DFT results

orthorhombic MnB3O6 (Ibam, no. 72) | r2SCAN | magnetic moment per atom 0.4 μ_B/atom
MgSnS2, 2D form | GLLB-SC | electron effective mass 0.31 m₀
zinc blende aluminium phosphide, (111) in-plane biaxial strain of +1.6%, no out-of-plane cell relaxation | MACE-MPA-0 (machine-learned potential) | strain energy 7.515 meV atom⁻¹ | mean in-plane stress (negative in compression) 3.525 GPa
trigonal BeZnSeTe (P3m1, no. 156), biaxial ε_∥ = +3%, (0001) plane | HSE06@PBE | computed E_g^dir 2.098 eV
orthorhombic ordered Sn0.75Ge0.25O2 (Cmmm, no. 65) | PBEsol (remark: without LO-TO splitting) | highest optical phonon frequency at Γ 755 1/cm
rhombohedral PbSnF4 (lead tetrafluorostannate) (R-3m, no. 166) | SevenNet-l3i5 (machine-learned potential) | volume 17 A^3/atom
kalsilite (KAlSiO4) (P6_3, no. 173), biaxial ε_∥ = -2%, (0001) plane | PBEsol | strain energy 4.817 meV atom⁻¹ | mean in-plane stress (negative in compression) -2.495 GPa
trigonal ordered Ge0.5Si0.5O2 (P-3m1, no. 164) | PBE | lattice parameter along the a axis 5.442 Å | lattice parameter c 8.998 Å | crystal density 2.370 g/cm³ | mean NN distance 1.661 Å
tetragonal ordered In0.5Ga0.5Te (I4/mcm, no. 140), (001) in-plane biaxial strain of +3.6%, no out-of-plane cell relaxation | PBE | strain energy 10.17 meV atom⁻¹ | mean in-plane stress (negative in compression) 1.309 GPa
tetragonal Ga2AlAs3 (I-4m2, no. 119) | MACE-MPA-0 (machine-learned potential) | compression modulus 71 GPa
MgGeSi2O6 (R3), on the lattice of MgGeTi2O6 | mBJ | computed electronic band gap 3.4 eV
trigonal ordered Ga0.5Al0.5Sb (P3m1, no. 156) | PBEsol | volume 29 A^3/atom
rock salt lutetium mononitride | r2SCAN | computed electronic band gap 0.3 eV; vs experiment: band gap 1.55 eV (rock-salt)
Fe2BiCl, 2D form | PBEsol | mean NN distance 2.485 Å | geometric thickness (center to center of the outermost atoms) 3.795 Å | lattice parameter along the a axis 3.434 Å | avg. NN distance at the Bi site (4 neighbors) 2.720 Å
rhombohedral GeSb2Te4 (GST124) (R-3m, no. 166), biaxial ε_∥ = -0.5%, (0001) plane | WC | volume 29 A^3/atom
In4GaAlP6 (P3m1) | PBEsol | crystal density 4.346 g/cm³ | mean NN distance 2.450 Å | lattice parameter along the a axis 4.045 Å | lattice parameter c 20.01 Å | average P-site bond length (first coordination sphere) 2.483 Å
cubic zirconium dioxide | HSE06 | computed E_g^dir 5.441 eV; vs experiment: ZrO2 (monoclinic, P21/c): smallest direct gap 5.3 eV (electron energy loss spectroscopy)
orthorhombic LaMnSi2 (Cmcm, no. 63) | SCAN | density of states within about 0.2 eV of the Fermi energy 0.284 states/eV per atom | DOS spin polarization near E_F -9.70 % | max. atomic spin moment m_s 2.231 μ_B; vs experiment: ordered moment 2.07 μB (TbFeSi2 type, for Mn, neutron diffraction)
orthorhombic ScInAlN3 (Imm2, no. 44), +2.4% [001] uniaxial strain | PBEsol | computed electronic band gap 1.7 eV
CLYC (cesium lithium yttrium chloride), +2% [110] uniaxial strain | r2SCAN | crystal density 3.270 g/cm³ | mean NN distance 2.830 Å | shortest Y–neighbor distance in the first coordination shell 2.633 Å | distance from yttrium to the furthest atom in its first coordination sphere 2.640 Å | strain averaged over the two transverse directions -0.508 %; vs experiment: unstrained Cs2LiYCl6 (Fm-3m): density 3.31 g/cm³
tetragonal TiNi15Al4 (P4/mmm, no. 123) | LAK | volume 11 A^3/atom
rhombohedral YInO3 (yttrium indium oxide) (R32, no. 155) | PBE (remark: without LO-TO splitting) | highest optical phonon frequency at Γ 560 1/cm; vs experiment: YInO3 (P63cm): highest zone-centre phonon 611 cm⁻¹ (powder, 295 K, Raman)
NiAs-type PtSn (P63/mmc), -1% uniaxial strain along [0001] | PET-MAD-S 1.6 (machine-learned potential) | volume 20 A^3/atom; vs experiment: unstrained PtSn (P63/mmc): volume 19.81 Å³/atom (diffraction)
Fe2Co5Ni (P4/mmm), +1% uniaxial strain along [001] | PBEsol | volume 11 A^3/atom
trigonal ordered AlP0.5As0.5 (P3m1, no. 156) | PBEsol | lattice parameter along the a axis 3.934 Å | lattice parameter c 6.463 Å | crystal density 3.065 g/cm³ | mean NN distance 2.395 Å | shortest Al–neighbor distance in the first coordination shell 2.378 Å | distance from aluminum to the furthest atom in its first coordination sphere 2.463 Å
cubic GeSnO3 (Pm-3m, no. 221) | HSE06@PBE | computed E_g^dir 3.698 eV
WMoS3Se (P3m1), at 1 GPa | GFN1-xTB (tight binding) | computed E_g^dir 1.647 eV
ilmenite sodium antimonate, biaxial ε_∥ = +2.4%, (0001) plane | PET-OMAD-S (machine-learned potential) | strain energy 12.53 meV atom⁻¹ | mean in-plane stress (negative in compression) 6.160 GPa
orthorhombic LaYAl2O6 (Imm2, no. 44) | PBEsol | computed electronic band gap 4.1 eV
B2 NiMn, lattice parameters set to NiAl values | r2SCAN | computed electronic band gap 0.0 eV; vs experiment: unstrained NiMn (L1_0, P4/mmm): band gap 0 eV (a metal, no gap)
orthorhombic SiC3 (Imm2, no. 44), +1% [100] uniaxial strain | PW91 | computed electronic band gap 0.6 eV
rhombohedral AsSbSTe2 (R3m, no. 160), P = 3 GPa | PBE+D3(BJ) | lattice parameter along the a axis 3.960 Å | lattice parameter c 27.57 Å | crystal density 6.439 g/cm³ | mean NN distance 2.795 Å | shortest Sb–neighbor distance in the first coordination shell 2.808 Å | distance from antimony to the furthest atom in its first coordination sphere 2.932 Å